Computed values

Experiment gives CdCr2S4 (Fd-3m) an ordered moment of 3 μB (normal cubic spinel, single crystal, for Cr, 2 K, SQUID magnetometry). BEEF-vdW predicts that spinel CdCr2S4 [Fd-3m] has a Cr spin magnetic moment ms of 2.81 μ_B.
LDA gives spinel CdCr₂Se₄ a Cr spin magnetic moment ms of 2.73 μ_B.
Experimentally, Cr (Im-3m) has an ordered moment of 0.6 μB (bcc, for Cr, maximum of spin density wave). revPBE predicts that bcc Cr has a Cr spin magnetic moment ms of 1.31 μ_B.
Measurements on Cr2Se4Zn (Fd-3m) find an ordered moment of 3 μB (for Cr, 4.2 K). PBEsol gives spinel Cr₂Se₄Zn a Cr spin magnetic moment ms of 2.69 μ_B.